Simulation summary

GGA-PBEsol gives CuNi2O3 [C2/m] a cell parameter a of 5.100 Å, a cell parameter along the b axis of 8.786 Å, a lattice parameter c of 5.096 Å, a crystal density of 7.118 g/cm³, a nearest-neighbor distance averaged over all atoms of 1.990 Å and an angle β between the conventional lattice vectors a and c of 110.7 degrees.

PBE+U gives W2MnKO8 [#2] a cell parameter a of 5.427 Å, a cell parameter along the b axis of 5.531 Å and a lattice parameter c of 7.890 Å.

rev-vdW-DF2 gives Mn2AsP2 [#194] ((11-20) biaxial strain, ε = +1.5%) a cell parameter a of 3.002 Å, a lattice parameter c of 17.09 Å, a crystal density of 6.228 g/cm³, a nearest-neighbor distance averaged over all atoms of 2.302 Å, a min. As–1NN distance of 2.473 Å and a maximum first-shell As–neighbour separation r_max of 2.491 Å.

GGA-PBEsol predicts that GeSiCSn [R3m] (-2% uniaxial strain along [0001]) has a cell parameter a of 3.738 Å, a lattice parameter c of 17.99 Å, a crystal density of 5.296 g/cm³, a nearest-neighbor distance averaged over all atoms of 2.085 Å, a min. Si–1NN distance of 1.876 Å and a maximum first-shell Si–neighbour separation r_max of 1.876 Å.

GGA-PBE predicts that ordered Hf0.5Zr0.5Si [#11] ((001) biaxial strain, ε = +0.5%) has a cell parameter a of 5.312 Å, a cell parameter along the b axis of 3.819 Å, a lattice parameter c of 6.933 Å, a crystal density of 7.695 g/cm³, a nearest-neighbor distance averaged over all atoms of 2.609 Å and a min. Zr–1NN distance of 2.730 Å.

r²SCAN predicts that Bi2Sr4PN [#38] has a cell parameter a of 5.640 Å, a cell parameter along the b axis of 4.087 Å, a lattice parameter c of 21.47 Å, a crystal density of 5.460 g/cm³ and a nearest-neighbor distance averaged over all atoms of 2.877 Å.

rev-vdW-DF2 predicts that Mo2STe3 [P3m1] (-1% biaxial strain in the (0001) plane) has a cell parameter a of 3.404 Å, a lattice parameter c of 13.68 Å, a crystal density of 7.342 g/cm³, a nearest-neighbor distance averaged over all atoms of 2.626 Å, a min. Mo–1NN distance of 2.448 Å and a maximum first-shell Mo–neighbour separation r_max of 2.729 Å.

GGA-PBEsol gives MgSnO3 [Pm-3m] (at 10 GPa) a cell parameter a of 3.919 Å, a crystal density of 5.270 g/cm³, a nearest-neighbor distance averaged over all atoms of 2.122 Å and an average distance from the Mg site to its 12 nearest neighbors of 2.771 Å.

GGA-PBEsol predicts that ZnSiO3 [#72] has a cell parameter a of 9.372 Å, a cell parameter along the b axis of 10.92 Å, a lattice parameter c of 5.496 Å, a crystal density of 3.341 g/cm³, a nearest-neighbor distance averaged over all atoms of 1.691 Å and a min. Si–1NN distance of 1.628 Å. In experiments on ZnSiO3 (ilmenite, R-3), the density is 5.253 g/cm³ (X-ray density, powder X-ray diffraction).

GGA-PBEsol predicts that BaH2 [#62] has a cell parameter a of 6.632 Å, a cell parameter along the b axis of 4.110 Å, a lattice parameter c of 7.702 Å, a crystal density of 4.408 g/cm³, a nearest-neighbor distance averaged over all atoms of 2.625 Å and a min. Ba–1NN distance of 2.550 Å. Experiment gives it a = 6.81, b = 4.168, c = 7.87 Å (powder X-ray diffraction, on the paper's own axes) and a density of 4.21 g/cm³ (298 K).

GGA-PBEsol gives Ru2B3 [#194] ((0001) biaxial strain, ε = +1%) a cell parameter a of 2.920 Å, a lattice parameter c of 12.70 Å, a crystal density of 8.307 g/cm³, a nearest-neighbor distance averaged over all atoms of 2.052 Å, a min. B–1NN distance of 1.862 Å and a maximum first-shell B–neighbour separation r_max of 2.189 Å. Measurements on unstrained Ru2B3 (P63/mmc) find a = 2.905, c = 12.816 Å (neutron powder diffraction). Measurements on unstrained Ru2B3 (hexagonal, P63/mmc) find a density of 8.32 g/cm³ (theoretical density from lattice).

GGA-PBEsol gives MnLaSi [#129] (spin-polarized, FM) a cell parameter a of 3.978 Å, a lattice parameter c of 7.500 Å, a crystal density of 6.209 g/cm³ and a nearest-neighbor distance averaged over all atoms of 2.599 Å. Experimentally, MnLaSi (P4/nmm) has a = 4.181 Å.

rVV10 gives TiS2 [#194] (-1.5% [0001] uniaxial strain) a cell parameter a of 3.379 Å, a lattice parameter c of 11.78 Å, a crystal density of 3.192 g/cm³, a nearest-neighbor distance averaged over all atoms of 2.462 Å, a min. Ti–1NN distance of 2.462 Å and a maximum first-shell Ti–neighbour separation r_max of 2.462 Å. Experiment gives unstrained TiS2 (CdI2 type, P-3m1) a density of 3.242 g/cm³ (single crystal, measured density).

GGA-PBEsol gives AlGa2In2As5 [#44] a cell parameter a of 4.122 Å, a cell parameter along the b axis of 4.127 Å, a lattice parameter c of 29.21 Å, a crystal density of 5.150 g/cm³, a nearest-neighbor distance averaged over all atoms of 2.500 Å and a min. As–1NN distance of 2.469 Å.

GGA-PBE gives Ga9Ni3Ho2 [#63] a cell parameter a of 12.83 Å, a cell parameter along the b axis of 7.444 Å and a lattice parameter c of 9.439 Å.

r²SCAN predicts that Pd2GeIn [C222] has a cell parameter a of 3.036 Å, a cell parameter along the b axis of 8.589 Å, a lattice parameter c of 5.348 Å, a crystal density of 9.532 g/cm³, a nearest-neighbor distance averaged over all atoms of 2.617 Å and a min. Pd–1NN distance of 2.591 Å.

GGA-PBEsol gives VCoO4 [#65] a cell parameter a of 6.161 Å, a cell parameter along the b axis of 6.237 Å, a lattice parameter c of 2.805 Å, a crystal density of 5.358 g/cm³, a nearest-neighbor distance averaged over all atoms of 1.860 Å and a min. V–1NN distance of 1.876 Å.

rev-vdW-DF2 predicts that graphite (C) [#194] ((0001) biaxial strain, ε = +0.5%) has a cell parameter a of 2.478 Å, a lattice parameter c of 6.646 Å, a crystal density of 2.258 g/cm³, a nearest-neighbor distance averaged over all atoms of 1.431 Å, a min. C–1NN distance of 1.431 Å and a maximum first-shell C–neighbour separation r_max of 1.431 Å. As measured, unstrained C (graphite, P63/mmc) has a = 2.461, c = 6.708 Å (300 K, pyrolytic graphite) and a density of 2.25 g/cm³ (fibre).

GGA-PBEsol gives TiCo2NiSi2 [Pmc21] (+1.5% uniaxial strain along [100]) a cell parameter a of 3.569 Å, a cell parameter along the b axis of 7.507 Å, a lattice parameter c of 5.133 Å, a crystal density of 6.777 g/cm³, a nearest-neighbor distance averaged over all atoms of 2.346 Å and a min. Ti–1NN distance of 2.489 Å.

GGA-PBEsol gives NiPdGe2 [#31] ((001) biaxial strain, ε = +0.75%) a cell parameter a of 3.536 Å, a cell parameter along the b axis of 5.582 Å, a lattice parameter c of 5.938 Å, a crystal density of 8.795 g/cm³, a nearest-neighbor distance averaged over all atoms of 2.410 Å and a min. Ni–1NN distance of 2.416 Å.

GGA-PBE gives a 2D sheet of GaIn4AlSe6 a cell parameter a of 6.923 Å, a nearest-neighbor distance averaged over all atoms of 2.558 Å and a thickness d from the bottommost to the topmost atom of 5.171 Å.

GGA-PBE predicts that CuAgBr2 [#160] (+1.5% [0001] uniaxial strain) has a cell parameter a of 4.150 Å, a lattice parameter c of 21.75 Å, a crystal density of 5.085 g/cm³, a nearest-neighbor distance averaged over all atoms of 2.534 Å, a min. Ag–1NN distance of 2.687 Å and a maximum first-shell Ag–neighbour separation r_max of 2.731 Å.

r2SCAN+rVV10 predicts that W3NbSe8 [#187] ((0001) biaxial strain, ε = +3%) has a cell parameter a of 3.440 Å, a lattice parameter c of 25.81 Å, a crystal density of 8.013 g/cm³, a nearest-neighbor distance averaged over all atoms of 2.570 Å, a min. Se–1NN distance of 2.561 Å and a maximum first-shell Se–neighbour separation r_max of 2.595 Å.

GGA-PBE predicts that PbHgSSe [P3m1] (at 2 GPa) has a cell parameter a of 4.358 Å, a lattice parameter c of 23.27 Å, a crystal density of 6.753 g/cm³ and a nearest-neighbor distance averaged over all atoms of 2.691 Å.